Computed values

Crystal	Symmetry	Case	measured	Theory	Remark	Cell volume per atom [A^3/atom]
Ga4TeSeS2	Cm	-1% biaxial strain in the (100) plane	-	r2SCAN+D3(BJ)	-	24.6
MnSi2	P4/mmm	-	-	r2SCAN	-	12.8
Cs2PoBrCl5	I4mm	under biaxial strain of +2% in the (100) plane	-	PET-MAD-S 1.6 (machine-learned potential)	-	34.9
stannite Cu2CdSnS4	I-42m	+3.6% uniaxial strain along [100]	-	BEEF-vdW	-	22.5
ScPt2Pd	P4/mmm	-	-	r2SCAN+SOC	-	15.7
AgZnVS3O	P1	-	-	PBEsol+U	doubtful: this method may have relaxed the cell to another structure than the given one	20.2
Pb2Zn2Se3Te	C2	-	-	vdW-DF	-	35.0
TiRh4Pt	F-43m	-	-	SevenNet-l3i5 (machine-learned potential)	-	15.2
TeO3	R-3c	-	volume = 11.35 Å³/atom (diffraction)	PET-MAD-S 1.6 (machine-learned potential)	-	11.6
LaMgNi2Ga2	P-3m1	external pressure of 3 GPa	-	r2SCAN	-	17.4
Mo2SnN	R3m	-	-	HSE12s	-	14.5
VCu3	Pm-3m	-	-	rVV10	-	13.1
V3Mo2Ru	P4/mmm	-	-	r2SCAN	-	14.0
Si3C	P-4m2	under biaxial strain of +0.8% in the (001) plane	-	vdW-DF3-opt2	-	15.0
MgGa2Te3Se	P1	-	-	SevenNet-l3i5 (machine-learned potential)	-	31.8
ordered CdS0.4Se0.6	Imm2	-	-	Stillinger-Weber (force field)	-	26.5